Computed values

Compound, Symmetry, System, Theory, Remark, Result, lab value
bcc W, -, "(111) slab, 16.4-Å-thick slab", PBEsol, -, specific surface energy 3.81 J/m2, W (Im-3m): mean surface energy 2.9 J/m² (crystal-vapor)
cubic ZnS, -, "(110) slab, 7.6-Å-thick slab", HSE06@PBE, -, electron affinity 3.26 eV, "electron affinity 3.8 eV ((110) face, photoemission ionisation energy minus band gap)"
Mo1 Se4 Ti1, P-6m2, "neutral vacant Se site (next to 3 Ti), 24-atom simulation cell", LDA, -, density of states within about 0.4 eV of the Fermi energy 0.285 states/eV per atom, -
Al1 Cu2 Ga1 S4, I-4, "neutral vacant Cu site (site 1 of 2), (001)-oriented, in-plane biaxial strain of +2.25%, supercell size 32 atoms", PBE, -, highest spin moment of any atom 0.085 μB, -
Cu6 Zn1, R-3m, "(11-20) slab, 5.1-Å-thick slab", PBEsol, -, mean nearest-neighbour (NN) spacing 2.450 Å; slab thickness between the outermost nuclei 4.055 Å; shortest interatomic distance d_min 2.439 Å, -
Ga1 Sb1, P3m1, "Ge dopant on a Ga site, 1-in-18 replacement", PBEsol, doubtful, substitutional energy 0.75 eV, -
CdP2, I4122, -, r²SCAN, -, D_calc 4.303 g/cm3; mean nearest-neighbour (NN) spacing 2.345 Å; unit cell dimension a 7.750 Å; unit-cell parameter c 4.481 Å; mean interatomic distance between phosphorus and its 4 nearest neighbouring atoms 2.417 Å, "a = 7.683, c = 4.46 Å (X-ray diffraction); CdP2 (tetragonal): density 4.19 g/cm³"
Br1 I1 S2 Sb2, -, free-standing 2D crystal, LAK, -, electron affinity 3.50 eV, -